Computed values

Task: estimate the DFT-PBE result for Sr3HfTiO7 (space group I4mm).
Answer: volume per atom 14 Å³/atom

Q: What does HSE06@PBE give for ordered Mg0.5Cd0.5F2 (space group Cmmm) (biaxially strained by +1% in the (001) plane, cell otherwise fixed)?
A: The calculated band gap Eg is 6.2 eV.

Q: What does HSE06@PBE give for 2H-SiC (space group P63mc) (+0.75% biaxial strain in the (10-10) plane)?
A: The calculated Eg (direct) is 5.040 eV.
In experiments on unstrained SiC (cubic, F-43m), the smallest direct gap is 6.0 eV (300 K).

Task: estimate the DFT-PBEsol result for O4 Pt1 Ru1 (space group Cmmm) (+0.5% [010] uniaxial strain).
Answer: maximum first-shell Pt–neighbour separation r_max 2.004 Å and average transverse strain -0.100 %

Q: What does LAK give for Ge1 Hf1 O8 Si2 (space group I-4m2) (remark: doubtful: it includes the strain energy of another functional's geometry)?
A: The E_form is -2.8 eV atom⁻¹.

Task: estimate the WC result for cubic perovskite KPbCl3.
Answer: calculated band gap Eg 1.8 eV

Task: estimate the DFT-PBE result for F6 Mn1 Pt1 (space group R-3) (remark: not the ground state).
Answer: density ρ 5.191 g/cm3, average nearest-neighbor distance ⟨dNN⟩ 1.999 Å, length of lattice vector a 5.374 Å, c 13.96 Å and average of the 6 shortest interatomic distances from the Mn site 2.047 Å
Experimentally, it has a density of 5.64 g/cm³ (LiSbF6 type, powder) and a = 5.09, c = 14.23 Å (diffraction).

Q: What does PET-OMat-S (machine-learned potential) give for HfTaTi2Si4 (space group Pmmm)?
A: The frequency of the lowest Γ-point optical mode (negative values denote imaginary frequencies) is -61.86 cm⁻¹.

Task: estimate the DFT-PBE result for fcc gold.
Answer: C44 26.06 GPa, νH 0.438, longitudinal acoustic velocity (polycrystalline average) 3.002 km s⁻¹, polycrystalline shear wave velocity 1.001 km s⁻¹ and θD from the mean sound velocity 129.4 K
When it is measured, the C44 is 42 GPa (cubic, single crystal, 296.5 K), the Poisson's ratio is 0.42 (fcc), the longitudinal speed of sound is 3240 m/s (293 K, hard-drawn), the transverse speed of sound is 1200 m/s (293 K, hard drawn) and the Debye temperature is 165 K (low-temperature value).

Task: estimate the DFT-PBEsol result for Br1 Cs1 Ge1 I2 (space group Pmmm) ((001) biaxial strain, ε = +1%).
Answer: direction-averaged hole mass mh (harmonic mean) 0.323 m0, E(ε) − E(0) 0.959 meV atom⁻¹ and mean in-plane stress (negative in compression) 0.434 GPa

Task: estimate the PBE+rVV10L result for paraelectric lithium tantalate.
Answer: volume per atom 11 Å³/atom
In experiments on LiTaO3 (R3c), the volume is 10.57 Å³/atom (293 K, diffraction).

Task: estimate the DFT-PBEsol result for a 2D sheet of Bi1 In1 Sb2 Te6 (in-plane strain: +2.4%, biaxial) (remark: doubtful).
Answer: E_vac − E_CBM 4.7 eV

Q: What does r²SCAN+rVV10 give for WV3SeTe7 (space group Pm) (-0.5% biaxial strain in the (001) plane)?
A: The volume per atom is 24 Å³/atom.

Task: estimate the DFT (r2SCAN) result for Si2 Sn1 (space group I4/mmm) (under an applied pressure of 3 GPa).
Answer: DOS within ~0.2 eV of EF 0.422 states/eV per atom and mean Fermi velocity ⟨vF⟩ 13.57 10⁵ m/s

Q: What does DFT-PBEsol give for Cs2NaLaCl6 (space group Fm-3m) (on the lattice of Cs2NaInCl6)?
A: The static dielectric constant ε0 is 10.

Task: estimate the AM05 result for Pt3PdGeSi3 (space group Pm).
Answer: DOS within ~0.2 eV of EF 0.251 states/eV per atom

Task: estimate the HSE06@PBE result for ordered W0.25Mo0.75Te2 (space group Pmm2) (-1% [100] uniaxial strain).
Answer: calculated band gap Eg 1.1 eV

Task: estimate the DFT-PBEsol result for Al1 Cu2 O4 Sc1 (space group P-6m2) ((11-20) biaxial strain, ε = -1.5%) (remark: doubtful).
Answer: direction-averaged hole mass mh (harmonic mean) 1.396 m0

Task: estimate the DFT-PBE result for tetragonal BaTiO3 (space group P4mm) (+2% biaxial strain in the (001) plane).
Answer: calculated Eg (direct) 2.194 eV
In the lab, unstrained BaTiO3 (tetragonal, P4mm) shows a smallest direct gap of 3.13 eV (single crystal, 298 K, from k^2 extrapolation, optical absorption edge).

Q: What does PW91 give for hP12-WB2 (space group P63/mmc) (remark: doubtful: it includes the strain energy of another functional's geometry)?
A: The E_form is -0.3 eV atom⁻¹.

Q: What does rigid-ion Morse (force field) give for O8 Si3 Ti1 (space group C2/m)?
A: The volume per atom is 9 Å³/atom.

Q: What does DFT (r2SCAN) give for Co1 Ni3 Si8 (space group Pmmm) ((001) biaxial strain, ε = +1%)?
A: The volume per atom is 13 Å³/atom.

Task: estimate the SevenNet-0 (machine-learned potential) result for Ba1 O6 Ru2 Sr1 (space group Imm2).
Answer: frequency of the lowest Γ-point optical mode (negative values denote imaginary frequencies) 48.04 cm⁻¹

Task: estimate the MACE-MPA-0 (machine-learned potential) result for ordered Zr0.75Ti0.25O2 (space group C222) ((100) biaxial strain, ε = -2.25%).
Answer: volume per atom 14 Å³/atom

Q: What does DFT (r2SCAN) give for stannite-type Cu2CdSiTe4?
A: The E_form is -0.2 eV atom⁻¹.

Q: What does rev-vdW-DF2 give for As1 I1 Nb1 (space group P-6m2)?
A: The volume per atom is 23 Å³/atom.

Q: What does DFT-PBEsol give for a 2D sheet of Hf1 S1 Se3 Ta1 (in-plane strain: +0.8%, biaxial)?
A: The DOS within ~0.2 eV of EF is 0.337 states/eV per atom, the E(ε) − E(0) is 1.444 meV atom⁻¹ and the mean in-plane stress (σxx + σyy)/2 (negative in compression) is 0.774 N/m.

Task: estimate the DFT (LDA) result for Al1 As1 In2 N2 (space group P3m1) (remark: doubtful: the cell is unstable against strain in DFT).
Answer: C11 163.7 GPa, C12 70.34 GPa, C13 30.51 GPa, C33 135.2 GPa and C44 -47.10 GPa

Q: What does MACE-MPA-0 (machine-learned potential) give for Fe1 Mn1 Ni3 Pt3 (space group P-4m2) (remark: without LO-TO splitting)?
A: The highest-frequency Γ mode without LO–TO splitting is 242 cm⁻¹.

Q: What does PBE+D3(BJ) give for ordered Hf0.5Zr0.5S2 (space group P-3m1) (-2.4% strain along [1-100], no Poisson relaxation)?
A: The direction-averaged hole mass mh (harmonic mean) is 0.589 m0, the E(ε) − E(0) is 5.926 meV atom⁻¹ and the uniaxial tensile stress (negative in compression) is -3.593 GPa.

Q: What does DFT (r2SCAN) give for Ta1 W1 (space group P4/mmm)?
A: The volume per atom is 17 Å³/atom.

Task: estimate the HSE06@PBE result for CsYOS (space group Pmm2).
Answer: calculated Eg (direct) 2.395 eV